{"compound": "Cs2K4Zn2O5", "space_group": "P42/mnm", "system": "(101) surface", "method": "r²SCAN", "surface energy σ [J/m^2]": 0.30}
{"compound": "chalcopyrite copper aluminum telluride", "method": "HSE", "calculated minimum direct band gap [eV]": 2.20, "experimental value": "band gap 2.06 eV"}
{"compound": "La2RhAu", "space_group": "P21/m", "system": "(100) surface", "method": "r²SCAN", "E_vac − E_F [eV]": 2.62}
{"compound": "Y2Rh2In", "space_group": "P4/mbm", "system": "(201) surface", "method": "r²SCAN", "surface energy σ [J/m^2]": 1.13}
{"compound": "PbMg7Sc16O32", "space_group": "P-43m", "method": "r2SCAN0", "D_calc [g/cc]": 3.95, "energy relative to the most stable decomposition products [meV per atom]": 66}
{"compound": "CrNiRh₂", "space_group": "P4/mmm", "method": "r²SCAN", "D_calc [g/cc]": 10.22, "energy relative to the most stable decomposition products [meV per atom]": 28, "atomisation energy per atom [eV/atom]": 4.84, "DOS at the Fermi level [per eV per atom]": 0.96}
{"compound": "ordered As₂Te₁.₅S₁.₅", "space_group": "Cm", "method": "the study of doping limits (r2SCAN+rVV10, against HSE06's band edges)", "n-type doping limit (E_CBM − E_F) [eV]": 0.67, "E_F − E_V at the p-type doping limit [eV]": 0.21, "doping limit (lesser of n-type and p-type) [eV]": 0.21}
{"compound": "Y4MgGa12", "space_group": "Im-3m", "method": "r²SCAN", "bulk modulus B [GPa]": 75}
{"compound": "ordered Mg₀.₂₅Hg₀.₂₅Cd₀.₅Te(102)", "space_group": "I-42m", "method": "r²SCAN", "surface energy σ [J/m^2]": 0.27}
{"compound": "ordered ZnSe₀.₈S₀.₂", "space_group": "I-4", "method": "r2SCAN+rVV10", "D_calc [g/cc]": 5.15, "energy relative to the most stable decomposition products [meV per atom]": 3, "atomisation energy per atom [eV/atom]": 3.08}
{"compound": "tetragonal TiRh", "method": "r²SCAN", "ΔH_f [eV/atom]": -0.79, "experimental value": "TiRh (phase not stated): formation enthalpy -143 kJ/mol (calorimetry at 1400 K, high-temperature mixing calorimetry)"}
{"compound": "Ti2CS", "space_group": "P63/mmc", "system": "(10-10) surface", "method": "r2SCAN+rVV10", "surface energy σ [J/m^2]": 2.09}
{"compound": "cubic spinel zinc gallate(100)", "method": "r2SCAN+U+rVV10", "remark": "may be polar", "surface energy σ [J/m^2]": 2.11}
{"compound": "CoIr", "space_group": "I4₁/amd", "method": "r²SCAN", "bulk modulus B [GPa]": 266}
{"compound": "Sr3GeN3", "space_group": "R-3", "system": "(01-12) surface", "method": "r²SCAN", "surface energy σ [J/m^2]": 0.75}
{"compound": "La₂Cu₂Al", "space_group": "Immm", "method": "r²SCAN", "D_calc [g/cc]": 6.38, "energy relative to the most stable decomposition products [meV per atom]": 9, "atomisation energy per atom [eV/atom]": 4.14, "DOS at the Fermi level [per eV per atom]": 1.00}
{"compound": "Pd₅Zn₂P", "space_group": "Pbam", "method": "r²SCAN", "ΔH_f [eV/atom]": -0.53}
{"compound": "Y₂Zn₂Te(0001)", "space_group": "P-6m2", "method": "RPBE", "ΔE_O (RPBE) [eV]": -2.75, "ΔE_C (RPBE) [eV]": 2.08, "difference in energy of adsorption (C minus O) at the GGA-RPBE level [eV]": 4.83}
{"compound": "PtAuAsS₂", "space_group": "Cmc2₁", "method": "r²SCAN", "D_calc [g/cc]": 8.84, "energy relative to the most stable decomposition products [meV per atom]": 55, "atomisation energy per atom [eV/atom]": 3.89}
{"compound": "In₅Bi₂Te(001)", "space_group": "Cm", "method": "RPBE", "surface energy σ [J/m^2]": 0.12}
{"compound": "La₃Pd₄As₄", "space_group": "Immm", "method": "r²SCAN", "modulus of rigidity [GPa]": 45, "Young's modulus (Y) [GPa]": 117}
{"compound": "TiCoSi", "space_group": "Pnma", "method": "GGA-PBEsol", "net magnetic moment μ [Bohr magnetons per atom]": 0.00}
{"compound": "Th6Mn23-type Y6Fe23", "space_group": "Fm-3m", "method": "r²SCAN", "ΔH_f [eV/atom]": -0.02}
{"compound": "MgAl2O4", "space_group": "P21/c", "method": "an optimally tuned hybrid", "calculated VBM–CBM gap [eV]": 7.67}
{"compound": "AgScSe₂(10-11)", "space_group": "R3m", "method": "r²SCAN", "surface energy σ [J/m^2]": 0.46}
{"compound": "ZrNi₅B₂", "space_group": "P2₁/m", "method": "r²SCAN", "ΔH_f [eV/atom]": -0.38}
{"compound": "PbMg₁₇Zn₁₈Se₁₈S₁₈", "space_group": "P3m1", "method": "r2SCANh", "net magnetic moment μ [Bohr magnetons per atom]": 0.00}
{"compound": "SrLaTa2O3N3", "space_group": "Pc", "method": "r2SCAN+rVV10", "D_calc [g/cc]": 8.58, "energy relative to the most stable decomposition products [meV per atom]": 1, "atomisation energy per atom [eV/atom]": 7.11}
{"compound": "MnIr₃(11-20)", "space_group": "P6₃/mmc", "method": "r²SCAN", "E_vac − E_F [eV]": 4.83}
{"compound": "Ga₄TiO₈", "space_group": "C2/m", "system": "Liᵢ", "method": "r2SCAN, against HSE06's band edges", "donor transition level below the conduction band minimum [eV]": 0.71, "deepest defect level measured from the nearest band edge [eV]": 0.71}
{"compound": "hafnium carbodiimide (Hf(CN₂)₂)", "space_group": "Pbcn", "method": "r2SCANh", "calculated VBM–CBM gap [eV]": 3.80}
{"compound": "Zr₂Fe₃Ge", "space_group": "P6₃/mmc", "method": "GGA-PBEsol", "cell volume per atom [A^3/atom]": 14.2}